1. CdGeO3 ilmenite (R-3): DFT-r2SCAN density 6.83 g/cm³, energy above competing phases 12 meV/atom, cohesive energy 4.33 eV/atom; vs experimental value: CdGeO3 (diopside type, C2/c): density = 5.7 g/cm³ (direct density measurement)
2. AlAsO3 (Pnma): PBE0 electronic permittivity 4.43, lowest optical vibration at Γ 122 cm⁻¹, highest vibration at Γ, with the longitudinal shift 829 cm⁻¹
3. Pr₂CuFeO₆ (P2₁/c, monoclinic): r2SCAN+U volume 11.7 Å³ per atom
4. CoNiGa₂(102) surface (P4/mmm, tetragonal): DFT-r2SCAN surface energy 1.43 J/m²
5. TiSn₂O₆ (P4₂/mnm, tetragonal): Slack's formula on r2SCAN+U+rVV10's elastic constants lattice thermal conductivity at 300 K by Slack's formula 9.8 W/(m K)
6. Fe2CuGe2 (Pmma), (011) surface: DFT-r2SCAN surface energy 1.54 J/m²
7. Ag₂TeS₃ (Cc, monoclinic): r2SCAN+rVV10, harmonic lowest phonon among the waves that double the cell (negative if imaginary) by r2SCAN 25 cm⁻¹, highest phonon at Γ without the LO shift by r2SCAN 360 cm⁻¹, lowest optical phonon at Γ (negative if imaginary) by r2SCAN 37 cm⁻¹, mean phonon frequency by r2SCAN 153 cm⁻¹, zero-point energy by r2SCAN 28.4 meV per atom, ratio of the lowest phonon gap's upper edge to its lower (1 if there is no gap) by r2SCAN 1.24
8. LaMg₁₂ (I4/mmm, tetragonal): DFT-r2SCAN width of the hyperbolic range of photon energy 0.00 eV, chroma C* 3, lightness L* 90, redness a* 3, yellowness b* 0.0, least plasma energy over polarisations 3.40 eV
9. chalcopyrite LiGaTe₂: TASK theoretical excess of the least direct gap over the band gap in TASK 0.22 eV
10. MgGa2SnN4 (Pc): DFT-r2SCAN shear modulus 86 GPa, Young's modulus 220 GPa
11. Sr₃Sn₂O₇ (Cmcm, orthorhombic): DFT-HSE06 theoretical band gap 4.09 eV
12. CrVO4-type TiPO₄ (Cmcm, orthorhombic): r2SCAN+U largest atomic moment 0.70 μB, magnetisation 0.00 T, lead of parallel spins over the best other order -20 meV per magnetic atom
13. AlTi₂V₂N₃ (P6₃/mmc, hexagonal): DFT-r2SCAN volume 10.8 Å³ per atom
14. TaNb₄Ge₃(211) surface (I4/mcm, tetragonal): DFT-r2SCAN work function 4.29 eV
15. TiS₃(001) surface (P2₁/m, monoclinic): r2SCAN+D4 ionization energy 5.57 eV
16. Zr₄AlGe(111) surface (I422, tetragonal): DFT-r2SCAN work function 3.76 eV
17. HfGeTe₄ (Cmc2₁, orthorhombic): HSE06+D3 theoretical least direct gap 0.66 eV, density 7.75 g/cm³, energy above competing phases -20 meV/atom; vs experimental value: density = 7.35 g/cm³ (orthorhombic, 113 K, X-ray density)
18. MgZn₃S₄ (P4̄3m, cubic): r2SCAN+rVV10 volume 20.1 Å³ per atom
19. Li₂CdSnS₄ (I4̄, tetragonal): DFT-r2SCAN volume 22.9 Å³ per atom; vs experimental value: Li2CdSnS4 (Pmn21): volume = 22.48 Å³/atom (296 K, diffraction)
20. Mo₄N₃(001) surface (I4/mmm, tetragonal): DFT-r2SCAN (remark: perhaps lowered by a distortion) surface energy 1.21 J/m²
21. CaGe4O9 (C2): DFT-HSE06 theoretical least direct gap 5.17 eV
22. NaSr3SbO6 (R-3c): DFT-HSE06 theoretical band gap 4.88 eV
23. In2TeSe4 (I4/m): phonons at Γ and the response to a field (r2SCAN+rVV10) static permittivity, as AMSET was given it 18.5, polar phonon's effective energy 23 meV
24. Zr₂GaN (P6₃/mmc, hexagonal), element: Ga: r2SCAN, harmonic lowest optical phonon at Γ (negative if imaginary) by r2SCAN 75 cm⁻¹, highest phonon at Γ without the LO shift by r2SCAN 512 cm⁻¹, lowest phonon among the waves that double the cell (negative if imaginary) by r2SCAN 46 cm⁻¹, most imaginary phonon (negative, or 0 if there is none) by r2SCAN 0 cm⁻¹, top of the phonon spectrum by r2SCAN 519 cm⁻¹, mean phonon frequency by r2SCAN 249 cm⁻¹